Relaxed structures from a DFT study of H on P's site in AlP (F-43m)

They can include metastable forms and reference structures, such as a clean host or a free molecule. Learned potentials proposed many of the starting structures, and made any amorphous part.

A periodic cell (Al27HP26, charge -1, atomic moments summing to 0.3 μB), relaxed in HSE06 with forces of up to 0.10 eV/Å left:
54
Lattice="-8.2175 0 8.2175 0 8.2175 8.2175 -8.2175 8.2175 0" pbc="T T T"
Al -8.099 8.2 0.109
Al -5.595 8.212 2.627
Al -5.472 2.753 2.74
Al -10.897 8.269 2.739
Al -8.234 5.476 2.759
P -9.446 9.692 3.97
P -4.098 4.117 4.117
P -6.85 6.838 4.119
Al -8.216 8.268 5.421
Al -8.22 2.758 5.536
Al -10.953 5.514 5.479
Al -5.476 5.485 5.495
Al -13.694 8.268 5.534
Al -10.953 10.94 5.477
P -9.61 6.946 6.823
P -4.104 6.877 6.844
P -6.84 9.624 6.822
P -9.593 12.337 6.837
P -6.851 4.152 6.888
P -12.462 9.693 6.982
Al -10.895 2.759 8.213
Al -13.671 5.476 8.201
Al -2.759 5.481 8.217
Al -8.245 5.553 8.187
Al -11.011 8.27 8.216
Al -5.471 8.257 8.211
Al -8.22 10.969 8.214
Al -5.805 2.746 8.536
P -9.539 4.15 9.582
P -12.314 6.843 9.585
P -6.845 6.894 9.586
H -15.067 8.333 9.584
P -9.611 9.622 9.594
P -4.081 9.622 9.58
P -6.847 12.344 9.585
P -12.372 12.364 9.594
P -9.597 15.056 9.589
Al -7.886 2.747 10.632
Al -10.937 5.484 10.955
Al -5.444 5.556 10.988
Al -8.219 8.257 10.961
Al -11.01 10.976 10.965
P -9.589 6.878 12.326
P -12.378 9.547 12.27
P -6.85 9.624 12.349
P -9.604 12.318 12.347
P -15.053 12.367 12.282
P -12.296 15.165 12.353
Al -13.683 10.975 13.64
Al -8.215 5.483 13.671
Al -10.952 8.268 13.697
P -12.302 12.318 15.046
P -9.525 9.547 15.125
P -15.058 15.051 15.051

A periodic cell (Al27HP26, charge -2), relaxed in HSE06:
54
Lattice="-8.2175 0 8.2175 0 8.2175 8.2175 -8.2175 8.2175 0" pbc="T T T"
Al -5.467 2.769 2.731
Al -8.238 5.543 2.725
Al -10.883 8.25 2.712
Al -5.744 8.443 2.713
P -9.472 9.641 4.019
P -4.086 4.131 4.104
P -6.856 6.854 4.139
Al -8.245 2.784 5.473
Al -10.952 5.513 5.482
Al -5.478 5.497 5.479
Al -13.682 8.234 5.484
Al -8.229 8.232 5.472
Al -10.957 10.939 5.474
P -6.872 4.16 6.833
P -4.101 6.869 6.846
P -6.845 9.627 6.843
P -9.606 12.344 6.844
P -9.621 6.909 6.876
P -12.442 9.644 6.938
Al -10.855 2.774 8.236
Al -13.667 5.548 8.236
Al -8.241 5.5 8.219
Al -2.777 5.474 8.249
Al -11.031 8.248 8.249
Al -5.465 8.252 8.212
Al -16.197 8.392 8.243
Al -8.223 10.985 8.222
Al -5.97 2.575 8.395
P -12.457 12.279 9.53
P -9.553 15.129 9.512
P -6.844 6.889 9.586
H -15.07 8.245 9.563
P -9.614 9.628 9.594
P -4.077 9.627 9.577
P -6.847 12.369 9.585
P -9.442 4.056 9.658
P -12.375 6.929 9.671
Al -15.913 10.753 10.777
Al -10.92 5.48 10.911
Al -8.225 8.25 10.957
Al -11.043 10.988 10.951
Al -13.666 13.724 10.96
P -9.592 6.867 12.321
P -12.345 9.584 12.342
P -6.845 9.625 12.325
P -15.028 12.367 12.329
P -9.619 12.36 12.29
P -12.286 15.127 12.305
Al -8.213 5.485 13.677
Al -10.948 8.26 13.698
Al -13.652 11.002 13.703
P -15.055 15.061 15.023
P -9.548 9.584 15.061
P -12.284 12.36 15.111

A periodic cell (Al27HP26, charge -4), relaxed in HSE06:
54
Lattice="-8.2175 0 8.2175 0 8.2175 8.2175 -8.2175 8.2175 0" pbc="T T T"
H -6.85 7.837 1.368
Al -8.027 10.523 2.558
Al -5.479 2.808 2.736
Al -8.228 5.626 2.752
Al -10.944 8.209 2.752
P -4.107 4.193 4.107
P -6.802 6.97 4.084
P -9.62 9.608 4.144
Al -8.228 2.77 5.533
Al -2.738 2.786 5.475
Al -10.951 5.478 5.48
Al -5.557 5.528 5.486
Al -13.681 8.21 5.489
Al -8.224 8.208 5.465
P -4.104 6.878 6.837
P -12.287 9.608 6.81
P -6.854 9.631 6.845
P -9.587 12.409 6.845
P -6.772 4.041 6.913
P -9.557 6.827 6.873
Al -10.9 2.771 8.204
Al -8.2 5.395 8.23
Al -13.679 5.627 8.203
Al -10.965 8.209 8.206
Al -5.473 8.245 8.211
Al -8.213 11.027 8.218
Al -10.969 13.748 8.289
Al -13.874 10.522 8.402
Al -16.075 8.783 8.57
P -12.389 12.267 9.519
P -9.568 15.185 9.544
P -6.845 6.856 9.586
P -12.345 6.969 9.629
P -9.586 9.632 9.577
P -4.107 9.629 9.595
P -6.846 12.427 9.585
P -9.517 4.043 9.659
Al -14.054 8.786 10.593
Al -10.944 5.528 10.877
Al -13.705 13.619 10.946
Al -8.22 8.244 10.959
Al -11.004 10.992 10.975
P -9.593 6.878 12.33
P -12.355 9.585 12.294
P -6.837 9.628 12.326
P -15.131 12.266 12.263
P -9.559 12.362 12.307
P -12.347 15.045 12.304
Al -13.673 10.992 13.645
Al -10.955 8.308 13.694
Al -16.359 13.748 13.683
P -9.55 9.578 15.101
P -12.343 12.363 15.089
P -15.106 15.187 15.083

A periodic cell (Al27HP26, charge -3, atomic moments summing to 0.3 μB), relaxed in HSE06:
54
Lattice="-8.2175 0 8.2175 0 8.2175 8.2175 -8.2175 8.2175 0" pbc="T T T"
H -6.847 7.911 1.365
Al -5.474 2.799 2.731
Al -8.237 5.603 2.732
Al -10.918 8.23 2.73
P -4.093 4.173 4.1
P -6.834 6.929 4.112
P -9.573 9.616 4.113
Al -8.24 2.783 5.49
Al -2.739 2.766 5.476
Al -10.951 5.493 5.48
Al -5.513 5.523 5.476
Al -13.673 8.222 5.468
Al -8.233 8.22 5.486
P -4.103 6.879 6.843
P -12.338 9.617 6.844
P -6.818 4.099 6.859
P -9.586 6.853 6.884
P -6.851 9.634 6.851
P -9.6 12.388 6.852
Al -10.873 2.771 8.223
Al -8.212 5.434 8.228
Al -13.668 5.603 8.226
Al -10.991 8.227 8.227
Al -5.471 8.25 8.215
Al -8.217 11.017 8.223
Al -2.772 5.507 8.279
Al -14.035 10.611 8.331
Al -16.082 8.604 8.378
P -12.444 12.252 9.514
P -9.555 15.181 9.516
P -6.845 6.87 9.586
P -9.597 9.635 9.583
P -4.095 9.633 9.588
P -6.846 12.414 9.585
P -9.46 4.028 9.666
P -12.359 6.966 9.658
Al -14.055 8.624 10.784
Al -10.923 5.506 10.885
Al -16.085 10.609 10.853
Al -13.693 13.659 10.948
Al -8.222 8.25 10.955
Al -11.029 10.991 10.956
P -9.593 6.878 12.324
P -12.36 9.592 12.317
P -6.84 9.631 12.318
P -15.084 12.323 12.315
P -9.592 12.368 12.286
P -12.318 15.073 12.293
Al -8.184 5.522 13.691
Al -10.955 8.288 13.693
Al -13.661 11.004 13.686
P -9.545 9.587 15.076
P -12.31 12.368 15.11
P -15.072 15.142 15.054
